First-principles data

Formula; Symmetry; System; Method; Remark; Result; observed
GeSSe; P3m1; under uniaxial strain of -1% in the [0001] direction; PET-OMat-S+D3(BJ) (machine-learned potential); -; V/N 21.1 Å³ per atom; -
NbNi2Al; Fm-3m; -; PBEsol; -; "ρ 7.577 g cm⁻³; average nearest-neighbour interatomic distance 2.566 Å; a-axis lattice constant 5.925 Å; average distance from the Ni site to its 8 nearest neighbors 2.566 Å"; a = 5.969 Å (experimental value quoted from Waki et al.)
NaBiSe2; R-3m; -; PBEsol; without LO-TO splitting; highest-frequency Γ mode without LO–TO splitting 166 cm-1; -
K3AuO; Pm-3m; -; PBEsol; -; calculated Eg 0.47 eV; -
Ti2NbC2N; I4mm; -; PBEsol; -; resistivity ρ at 300 K 19.7 micro-ohm cm; -
InAlP2; P-4m2; ε_biax = +0.8% in the (100) plane; GW (G0W0 from PBEsol); -; calculated Eg 2.09 eV; In0.5Al0.5P (zincblende random alloy, F-43m): smallest direct gap = 2.6 eV (film, low-temperature optical absorption)
RuCoSi2; P4/mmm; -; PET-OMat-S (machine-learned potential); -; K0 223 GPa; -
SnCu2Sb; P-6m2; -; r2SCAN; -; resistivity ρ at 300 K 10.3 micro-ohm cm; -
GaBP2; R3m; -; PET-MAD-S 1.6+D3(BJ) (machine-learned potential); without LO-TO splitting; highest-frequency Γ mode without LO–TO splitting 725 cm-1; -
B2 ScAg; Pm-3m; at 2.5 GPa; PBEsol; -; "a-axis lattice constant 3.354 Å; ρ 6.728 g cm⁻³; average nearest-neighbour interatomic distance 2.904 Å; shortest bond length from Ag to its first coordination sphere 2.904 Å; longest Ag bond length in the first coordination shell 2.904 Å; ΔV/V -2.495 %"; ScAg (CsCl type, Pm-3m) at ambient pressure: a = 3.412 Å (298 K)
antifluorite Li2S; Fm-3m; at 15 GPa; PBE; -; calculated Eg 3.16 eV; -
galena (PbS); Fm-3m; -; PBEsol; -; V/N 25.7 Å³ per atom; volume = 25.98 Å³/atom (200 K, diffraction)